Simulation summary

We ran HSE06@PBE on Na3AsS4 (P-421c) (at 3 GPa) and found that its computed Eg^dir is 2.265 eV. When monoclinic SnGe2Si3N8 (C2, No. 5) is calculated with LDA, the computed Eg^dir is 2.530 eV. We ran LDA on SnO2 (P3221) and found that its computed Eg^dir is 1.414 eV. In experiments on SnO2 (P42/mnm), the band gap is 3.5 eV (n-type electrode). We ran r2SCAN on monoclinic GeSiN2O (Cc, No. 9) and found that its computed Eg^dir is 4.468 eV. When cubic SrHfO3 is calculated with HSE06, the computed Eg^dir is 5.814 eV. Measurements on SrHfO3 (Pnma) find a band gap of 6.1 eV (film, spectroscopic ellipsometry). We ran HSE06@PBE on rhombohedral NaAgClBr (R3m, No. 160) (+1% (0001) biaxial strain) and found that its computed Eg^dir is 3.630 eV. When GaAlAs2 (P-4m2) is calculated with HSEsol, the computed Eg^dir is 1.920 eV. When cubic Ba2HfZrO6 (Fm-3m, No. 225) (+1% (001) biaxial strain) is calculated with HSE06@PBE, the computed Eg^dir is 5.107 eV. We ran PBE+U on Cu2FCl (P4/mmm) (at 8 GPa) and found that its computed Eg^dir is 3.303 eV. We ran revPBE on monoclinic HfSi3O8 (P2/m, No. 10) (constrained to the GeSi3O8 lattice) and found that its computed Eg^dir is 1.692 eV. When rhombohedral Al2PSb (R3m, No. 160) (+2% equibiaxial strain in (0001), other strain components zero) is calculated with PBE, the computed Eg^dir is 0.268 eV. We ran HSE06 on orthorhombic CrO3 (Ama2, No. 40) (-1.2% (001) biaxial strain) and found that its computed Eg^dir is 3.402 eV. In the lab, unstrained CrO3 (Ama2) shows an optical gap of 2.0 eV.